## orthorhombic Au$_2$SrGe$_2$ [Cmme], $\mathrm{Al_{Ge}}$ (4-fold site), 1 in every 12 substituted
r2SCAN results
a-axis length: 6.310 angstrom
b lattice parameter: 6.342 angstrom
c-axis lattice parameter: 10.72 angstrom
doped-site bond distance d$_{avg}$, averaged over the 4 nearest neighbours: 2.585 angstrom
volumetric strain based on volume per atom: -0.340 %

## orthorhombic VOF$_2$ [Imm2]
HSE06+D3 results
a-axis length: 3.019 angstrom
b lattice parameter: 8.758 angstrom
c-axis lattice parameter: 3.731 angstrom
density: 3.533 g cm⁻³
avg. NN distance r$_{NN}$: 1.780 angstrom
average spacing between adjacent layers: 4.379 angstrom
measured: VOF2 (phase not stated): density = 3.396 g/cm³ (293 K, pycnometry)

## MoPd8 [I4/mmm]
r2SCAN results
a-axis length: 8.263 angstrom
c-axis lattice parameter: 3.919 angstrom
density: 11.76 g cm⁻³
avg. NN distance r$_{NN}$: 2.697 angstrom
mean Pd–neighbor distance (12 nearest neighbors): 2.765 angstrom

## hexagonal Ni$_{12}$Hf$_2$P$_7$ [P$\bar{6}$], $\mathrm{Ti_{Hf}}$ (15-fold site), 1 in every 4 substituted
r2SCAN results
a-axis length: 8.926 angstrom
c-axis lattice parameter: 3.531 angstrom
doped-site bond distance d$_{avg}$, averaged over the 15 nearest neighbours: 2.844 angstrom
volumetric strain based on volume per atom: -0.593 %

## chalcopyrite CdGeAs$_2$, $\mathrm{W_{Ge}}$, 1 in every 8 substituted
r2SCAN results
a-axis length: 5.987 angstrom
c-axis lattice parameter: 11.34 angstrom
doped-site bond distance d$_{avg}$, averaged over the 4 nearest neighbours: 2.438 angstrom
volumetric strain based on volume per atom: 0.408 %

## Mn2CrGeN [I4/mcm]
PBEsol results
remark: doubtful
a-axis length: 5.173 angstrom
c-axis lattice parameter: 7.880 angstrom
density: 7.828 g cm⁻³
avg. NN distance r$_{NN}$: 2.006 angstrom
smallest interatomic separation: 1.891 angstrom

## trigonal Cr$_2$SbTe$_6$ [P$\bar{3}$1m]
PBEsol results
remark: not the ground state
a-axis length: 7.001 angstrom
c-axis lattice parameter: 5.650 angstrom
density: 6.864 g cm⁻³
avg. NN distance r$_{NN}$: 2.712 angstrom
smallest interatomic separation: 2.680 angstrom

## tetragonal TiCuGe [I4/mmm], $\mathrm{Al_{Ge}}$, 1 in every 18 substituted
r2SCAN results
a-axis length: 3.637 angstrom
c-axis lattice parameter: 13.14 angstrom
doped-site bond distance d$_{avg}$, averaged over the 9 nearest neighbours: 2.584 angstrom
volumetric strain based on volume per atom: 0.186 %

## ZrGa2-type Al$_2$Ti, $\mathrm{Mo_{Al}}$ (site 1 of 3), 1 in every 24 substituted
r2SCAN results
a-axis length: 3.926 angstrom
b lattice parameter: 11.98 angstrom
c-axis lattice parameter: 4.016 angstrom
doped-site bond distance d$_{avg}$, averaged over the 12 nearest neighbours: 2.774 angstrom
volumetric strain based on volume per atom: 0.126 %

## tetragonal GeSi$_3$ [I$\bar{4}$2d]
HSE06 results
a-axis length: 5.494 angstrom
c-axis lattice parameter: 10.99 angstrom
density: 3.142 g cm⁻³
avg. NN distance r$_{NN}$: 2.368 angstrom
minimum pair distance r$_{min}$ (H atoms omitted): 2.356 angstrom

## trigonal Sn$_4$HfSe$_{10}$ [P$\bar{3}$m1]
r2SCAN+D3(BJ) results
a-axis length: 3.808 angstrom
c-axis lattice parameter: 31.14 angstrom

## cubic GaNb$_4$S$_8$ [F$\bar{4}$3m]
PBEsol results
a-axis length: 9.914 angstrom
measured: a = 9.987 Å (50 K, diffraction)